[PBE+D3(BJ)] TeSe in P3_221, -0.8% (0001) biaxial strain (remark: without LO-TO splitting): highest phonon wavenumber at q = 0 (without LO–TO splitting) = 177 1/cm
[r2SCAN+rVV10] MoReS4 in P-6m2, lattice fixed to that of MoReSe4: density of states N(E) averaged over approximately E_F ± 0.2 eV = 0.336 states/eV per atom, spin polarization P close to the Fermi level = 36.46 %, largest on-site spin moment = 0.554 μ_B
[PBEsol] SnGe3Si2N8 in Pm, +3% biaxial strain in the (001) plane: computed VBM–CBM gap = 1.8 eV
[PBE+D3(BJ)] W2MoReS8 in P3m1, -1.6% (0001) biaxial strain: volume = 17 A^3/atom
[LDA] SnCdTe2 in R-3m, lattice fixed to that of PbCdTe2: density of states N(E) averaged over approximately E_F ± 0.2 eV = 0.285 states/eV per atom, average v_F = 6.534 10⁵ m/s
[PBEsol] NaO3F in P2_13: lowest optical-branch frequency at the BZ center (negative for an imaginary mode) = 68.91 1/cm, average high-frequency dielectric constant = 2.664, polarization-averaged long-wavelength refractive index = 1.632, linear birefringence (e-ray index minus o-ray index) = 0.000
[PBE] NaSb in P2_1/c, [100] axis strained uniaxially by -3%: unit cell dimension a = 6.593 angstrom, b-axis length = 6.457 angstrom, lattice parameter c = 12.50 angstrom, ρ_calc = 3.998 g/cc, average nearest-neighbor distance ⟨d_NN⟩ = 3.064 angstrom, minimum first-shell distance around Sb = 2.894 angstrom; vs measured: NaSb (P21/c): a = 6.8, b = 6.34, c = 12.48 Å (experimental cell quoted from Crystal Structures 1, on the paper's own axes); unstrained NaSb (monoclinic, P21/c): density 4.03 g/cm³ (calculated from crystal structure)
[r2SCAN+rVV10] Y2CoGa8 in P4/mmm: E_f = -0.5 eV per atom
[LDA] Ge3Si in P3m1, +1.5% biaxial strain in the (0001) plane: volume = 22 A^3/atom
[SevenNet-l3i5 (machine-learned potential)] As2SiO5 in Cmc2_1 (remark: without LO-TO splitting): highest phonon wavenumber at q = 0 (without LO–TO splitting) = 965 1/cm
[PBE] HgInGaTe4 in I-4, +0.75% biaxial strain in the (001) plane: lowest optical-branch frequency at the BZ center (negative for an imaginary mode) = 38.28 1/cm
[SCAN] Sn2C3Si3 in R3m (remark: doubtful: it includes the strain energy of another functional's geometry): E_f = 1.2 eV per atom
[PBE] Nb3CN2 in P-3m1, -2.4% (0001) biaxial strain: density of states N(E) averaged over approximately E_F ± 0.2 eV = 0.432 states/eV per atom
[PBEsol] PbSi5N8 in R-3m (remark: doubtful: it includes the strain energy of another functional's geometry): E_f = -0.6 eV per atom
[PBE] Hg2SeTe in P3m1, on the lattice of Cd2SeTe (remark: without LO-TO splitting): highest phonon wavenumber at q = 0 (without LO–TO splitting) = 158 1/cm
[WC] TiMoGeSi3 in Amm2: density of states N(E) averaged over approximately E_F ± 0.2 eV = 0.423 states/eV per atom
[PBEsol] NiCu2 in I4/mmm: volume = 11 A^3/atom
[PBEsol] BaCaTi2O6 in P4/mmm, +1.5% (001) biaxial strain: volume = 12 A^3/atom
[GFN1-xTB (tight binding)] InN in F-43m, +3% biaxial strain in the (111) plane (remark: without LO-TO splitting): highest phonon wavenumber at q = 0 (without LO–TO splitting) = 415 1/cm; vs measured: InN (F-43m): highest zone-centre phonon 457 cm⁻¹ (film, Raman scattering)
[LDA] InB2N3 in Amm2: computed VBM–CBM gap = 0.3 eV
[PBEsol] α-CsSnI3 in Pm-3m: E_f = -1.1 eV per atom
[r2SCAN] CdSiO3 in R32: computed VBM–CBM gap = 2.4 eV; vs measured: CdSiO3 (P21/c): band gap 5.1 eV (powder, 10 K, synchrotron UV-VUV luminescence excitation edge)
[PBE] AlSb in P4/mmm: volume = 25 A^3/atom; vs measured: AlSb (F-43m): volume 28.86 Å³/atom (diffraction)
[PBE] Co2Ti4Ge5 in Ibam: volume = 15 A^3/atom
[LDA] WO3 in Pm-3m, -0.8% (110) biaxial strain: ρ_calc = 7.292 g/cc, average nearest-neighbor distance ⟨d_NN⟩ = 1.874 angstrom, minimum first-shell distance around W = 1.867 angstrom, ε_zz (z normal to the (110) plane) = 0.644 %; vs measured: unstrained WO3 (P21/c): density 7.16 g/cm³
[PBEsol] SiO2 in Pna2_1, [001] axis strained uniaxially by +2.4%: volume = 15 A^3/atom; vs measured: unstrained SiO2 (P3221): volume 12.55 Å³/atom (diffraction)
[SevenNet-l3i5 (machine-learned potential)] KYTi2O6 in Amm2 (remark: without LO-TO splitting): highest phonon wavenumber at q = 0 (without LO–TO splitting) = 750 1/cm
[r2SCAN] InGa3O6 in R-3, ordered R-3 structure with 50% unlike-atom pairs: volume = 10 A^3/atom
[r2SCAN] Ti2SiGe in Pmmm, at p = 20 GPa: volume = 13 A^3/atom
[PBEsol] Sn5C4Ge in R3m, at p = 2.5 GPa: unit cell dimension a = 3.597 angstrom, lattice parameter c = 46.82 angstrom, ρ_calc = 6.781 g/cc, average nearest-neighbor distance ⟨d_NN⟩ = 2.215 angstrom, minimum first-shell distance around Sn = 2.168 angstrom, longest Sn–neighbour distance in the first coordination sphere = 2.192 angstrom
[r2SCAN] Ba2PbTiO6 in P4/mmm, at p = 8 GPa: computed minimum direct band gap = 1.748 eV
[PBEsol] MnZn in Pm-3m: unit cell dimension a = 2.941 angstrom, ρ_calc = 7.855 g/cc, average nearest-neighbor distance ⟨d_NN⟩ = 2.547 angstrom; vs measured: a = 3.07 Å (diffraction)